Simulation summary

PBE+D3 run on LiZnN in F-43m, -0.8% biaxial strain in the (110) plane finished: lowest zone-centre optic mode frequency (negative when imaginary) = 370.2 1/cm
HSE06@PBE run on Al₂PAs in #160, at a pressure of 8 GPa finished: computed smallest valence-to-conduction band gap at the same k-point = 2.929 eV
Tersoff (force field) run on Ge₁₅Si in #156, +2.4% biaxial strain parallel to (0001), zero out-of-plane strain finished: strain-induced change in total energy = 14.94 meV/atom, average in-plane normal stress (+ tensile, − compressive) = 4.240 GPa
HSE06 run on SnHf₃O₈ in #65 finished: computed smallest valence-to-conduction band gap at the same k-point = 3.724 eV
MACE-MPA-0 (machine-learned potential) run on Li₂SO₄ in #63 finished: atomic volume = 10.3 Å³ per atom; vs measured: Li2SO4 (P21/c): volume = 11.70 Å³/atom (diffraction)
HSE06@PBE run on HfSi₃O₈ in #5, at a pressure of 9 GPa finished: computed band gap = 5.92 eV
r2SCAN run on 2H delafossite InCuO₂, applied [11-20]–[0001] shear of +2.4% finished: strain-induced change in total energy = 0.458 meV/atom, shear stress = 0.452 GPa
MACE-MPA-0 (machine-learned potential) run on Mo2Ta2CN3 in P3m1 finished: E_form = -0.55 eV per atom